Calculated properties

Compound & Space group & System & Functional & Remark & Result & measured \\
\hline
cubic InB₃N₄ & P4̄3m & - & PBEsol & - & Hill-averaged Poisson ratio 0.271; Vickers hardness (empirical model) 22.69 GPa; longitudinal acoustic velocity (polycrystalline average) 9.499 km/s; transverse elastic wave velocity in the polycrystal 5.326 km/s; θD^el 883.7 K & - \\
Ir & - & P = 10 GPa & r²SCAN & - & electron-phonon resistivity at 300 K 4 μΩ-cm & Ir (ccp, Fm-3m) at ambient pressure: resistivity 4.71 μΩ cm (273 K) \\
tetragonal NaAlGa intermetallic & P4/nmm & - & revPBE+D3(BJ) & doubtful: it includes the strain energy of another functional's geometry & heat of formation -0.1 eV per atom & - \\
tetragonal Mg₃ZnO₄ (magnesium zinc oxide) & I4/mmm & +3.6% equibiaxial strain in (001) & PBEsol & - & calculated Eg 2.5 eV & - \\
trigonal YAlN₂ (yttrium aluminum nitride) & P3m1 & -1% equibiaxial strain in (0001) & rSCAN & - & electron effective mass m* 0.27 mₑ & - \\
cubic perovskite CsCdF₃ & Pm3̄m & -1% equibiaxial strain in (001) & rSCAN & doubtful & hole effective mass mh* harmonically averaged over directions 1.004 mₑ & - \\
cubic Li₂PtSb (lithium platinum antimonide) & F4̄3m & - & r²SCAN & - & volume 16 Å³ per atom & - \\
tetragonal Sn₂GeSi & P4̄m2 & uniaxially strained by +3% along [001] & PBEsol & - & elastic constant C44 38.58 GPa; elastic strain energy 5.044 meV/atom; Hill-averaged Poisson ratio 0.251; longitudinal acoustic velocity (polycrystalline average) 4.372 km/s; transverse elastic wave velocity in the polycrystal 2.519 km/s; θD^el 274.2 K & - \\
Rb & Im-3m & +1.6% biaxial strain in the (001) plane & WC & - & near-Fermi-level density of states (DOS, window half-width ≈ 0.2 eV) 0.885 states/eV per atom; average Fermi velocity 7.326 10⁵ m/s & - \\
SrHBr & P4/nmm & - & PBEsol & - & bulk modulus K 38 GPa & - \\
wurtzite AlN & P63mc & +1% uniaxial strain along [11-20] & mBJ & - & electron effective mass m* 0.34 mₑ & - \\
rock-salt ScSb & Fm3̄m & - & PBEsol & - & cell parameter a 5.809 angstrom; D_calc 5.650 g/cm^3; mean distance to the closest neighbouring atom 2.904 angstrom & a = 5.834 Å (295 K, powder X-ray diffraction) \\